Task: estimate the PBEsol+DMFT result for MoPtAu [Cmmm].
Answer: max. long-lived d moment (PM state) 0.158 μ_B, maximum instantaneous local moment of a d shell 1.802 μ_B and mass enhancement m*/m 1.097

Q: What does r2SCAN meta-GGA give for rhombohedral Hg$_{2}$Zn$_{2}$S$_{3}$Te [R3m]?
A: The ΔE$_{f}$ is -0.44 eV atom⁻¹.

Q: What does DFT (PBEsol) give for 2H-GaCuO$_{2}$ (-1% [0001] uniaxial strain)?
A: The mean transverse normal strain is 0.337 %.

Task: estimate the HISS+SOC result for monoclinic TaScS$_{4}$ [P2/m].
Answer: computed E$_{gap}$ 1.07 eV

Q: What does r2SCAN meta-GGA give for monoclinic Zr$_{3}$Pb$_{2}$O$_{8}$ [C2/m]?
A: The ΔE$_{f}$ is -2.94 eV atom⁻¹.

Q: What does SCAN+rVV10 give for BaTiBi2 [Cmcm]?
A: The average volume per atom is 32.6 Å³/atom.

Task: estimate the PET-OMat-S (machine-learned potential) result for orthorhombic SnGe$_{2}$Si$_{2}$ [Imm2] (+3% [100] uniaxial strain).
Answer: average volume per atom 25.0 Å³/atom

Q: What does r2SCAN meta-GGA give for tetragonal Cd$_{2}$CuV [P4/mmm]?
A: The R(589 nm) is 64.22 %, the n at 589 nm is 5.362, the extinction coefficient at 589 nm is 4.412, the n at 193 nm is 0.903 and the extinction coefficient at 193 nm is 1.919.

Q: What does DFT (PBEsol) give for scheelite VCeO$_{4}$?
A: The theoretical density is 5.677 g/cm3, the mean nearest-neighbor separation is 1.851 Å, the length of lattice vector a is 5.113 Å, the cell parameter along the c axis is 11.41 Å and the mean V-site bond distance (CN = 4) is 1.741 Å.
When it is measured, a = 5.163, c = 11.849 Å (powder X-ray diffraction). When VCeO4 (I41/amd) is measured, the density is 4730 kg/m³ (295 K).

Q: What does r2SCAN meta-GGA give for cubic SnMg$_{2}$Se$_{4}$ [Fd$\bar{3}$m] (ε$_{biax}$ = +1.6% in the (001) plane, all other strains zero)?
A: The computed E$_{gap}$ is 0.00 eV.

Task: estimate the HSE06 hybrid DFT result for Ba2ZnSn [Imm2].
Answer: mean Fermi velocity ⟨v$_{F}$⟩ 2.635 10⁵ m/s

Q: What does PET-MAD-S 1.6+D3(BJ) (machine-learned potential) give for triclinic Al$_{2}$In$_{2}$Li$_{4}$Se$_{3}$S$_{5}$ [P1]?
A: The Hill shear modulus is 20.56 GPa, the E$_{VRH}$ is 53.18 GPa, the ν$_{VRH}$ is 0.293, the longitudinal sound velocity v$_{l}$ (polycrystalline) is 4.590 km s⁻¹, the isotropic aggregate V$_{S}$ is 2.483 km s⁻¹ and the Debye temperature (elastic) is 294.2 K.